Simulation summary

According to DFT-LDA, Co2Cu3Pt3 [Pm] has a density of states within about 0.2 eV of the Fermi level of 0.949 states/eV per atom, a spin polarisation near the Fermi level of -55.01 % and a largest spin moment on one atom of 1.743 μB.
At the hybrid DFT (HSE06) level, YbRh3B2 [P6/mmm] shows a density of states within about 0.2 eV of the Fermi level of 0.139 states/eV per atom.
At the DFT (r2SCAN) level, F1 Lu1 O3 Se1 [P1̄, triclinic] ((001) plane strained biaxially by -1.5%) shows a lattice constant a of 4.226 Å, a lattice constant b of 6.352 Å, a lattice constant c of 6.822 Å, a density of 5.912 g/cm³, a mean distance to the nearest neighbour of 1.846 Å and a shortest distance from O to its first shell of neighbours of 1.676 Å. As measured, F1 Lu1 O3 Se1 (P-1) has a = 6.449, b = 6.844, c = 4.28 Å (on the paper's own axes).
At the BEEF-vdW level, Hg3 Mg5 S7 Se1 [P3m1, trigonal] shows an electron effective mass of 0.17 electron masses.
At the DFT (PBEsol) level, SrMnGa3 [Pm-3m] shows a magnetic moment of 0.00 μB per atom.
According to optB86b-vdW, Cu4 Ir1 Ta1 [F4̄3m, cubic] has a formation energy of -0.13 eV per atom.
At the evGW0@r²SCAN level, scheelite-type CaMoO₄ (+4.5% shear, axes [110] and [001]) shows a calculated smallest direct gap of 6.090 eV. When unstrained CaMoO4 (I41/a) is measured, the band gap is 3.87 eV (powder, optical band gap).
At the DFT (r2SCAN) level, H6 Pb1 Sr1 [R3̄, rhombohedral] shows a formation energy of 0.16 eV per atom.
According to DFT (PBEsol), Mo3 Nb4 V2 [P3̄m1, trigonal] ((0001) plane strained biaxially by -2%) has a volume of 15.5 Å³ per atom.
According to DFT (r2SCAN), Hf4Pt2In5 [P2/m] (-1.5% biaxial strain in the (001) plane) has a volume of 20.7 Å³ per atom.
According to r²SCAN+D3(BJ), Cl1 I1 Te1 Zr1 [R3m, rhombohedral] has a density of 5.178 g/cm³, a mean distance to the nearest neighbour of 2.870 Å, a lattice constant a of 4.400 Å, a lattice constant c of 21.87 Å and a mean distance from the Cl site to its 3 nearest neighbours of 2.544 Å.
At the DFT (r2SCAN) level, Bi1 Cd2 P1 S6 [Cmc2₁, orthorhombic] shows a hole mass (harmonic mean over directions) of 0.888 m_e.